Within PBE0, ZnIn2SnN4 (No. 121) is found to have a calculated smallest direct gap of 1.531 eV.
Within TPSSh, Ca6SnO8 (No. 225) is found to have a calculated smallest direct gap of 4.463 eV.
Sb2Se2Te (R-3m) (+3% shear strain between [11-20] and [0001]) was studied in HSE06+D3, where its calculated smallest direct gap equals 0.861 eV, its strain energy equals 0.854 meV/atom and its shear component of the stress tensor equals 0.387 GPa.
AgAsSe2 (R3m) was studied in PBE0, where its calculated smallest direct gap equals 1.706 eV. Experiment gives AgAsSe2 (rocksalt (B1), Fm-3m) a band gap of 0.9 eV.
Within B1WC, Ga4CO4 (I-4) (+1% uniaxial strain along [110]) is found to have a calculated smallest direct gap of 3.357 eV.
AsCl2Br (No. 1) was studied in M05, where its calculated smallest direct gap equals 4.893 eV.
Within PBE0, SrCuSeF (No. 129) is found to have a calculated smallest direct gap of 3.201 eV. Experimentally, SrCuSeF (P4/nmm) has a band gap of 2.8 eV (film, UV-vis-NIR optical transmission).
Within HSE06, HfSn2S2Se4 (No. 156) is found to have a calculated smallest direct gap of 1.721 eV and a direction-averaged hole mass mh (harmonic mean) of 0.575 m₀.
Within WC, LiSe (No. 2) is found to have a calculated smallest direct gap of 0.792 eV.
Within BEEF-vdW, ZnTe (No. 181) (biaxial ε∥ = -1.2%, (11-20) plane) is found to have a calculated smallest direct gap of 0.211 eV. As measured, unstrained ZnTe (F-43m) has a band gap of 2.26 eV.
Sr2CN2F2 (P-3m1) was studied in DD-r2SCANH, where its calculated smallest direct gap equals 6.884 eV.
Cs2TeCl4Br2 (No. 139) was studied in HISS, where its calculated smallest direct gap equals 3.632 eV, its direction-averaged hole mass mh (harmonic mean) equals 1.391 m₀, its G_VRH equals 5.07 GPa, its isotropic Young's modulus in the Voigt–Reuss–Hill (VRH) scheme equals 12.75 GPa, its elastic modulus C11 equals 16.56 GPa and its elastic modulus C12 equals 4.58 GPa.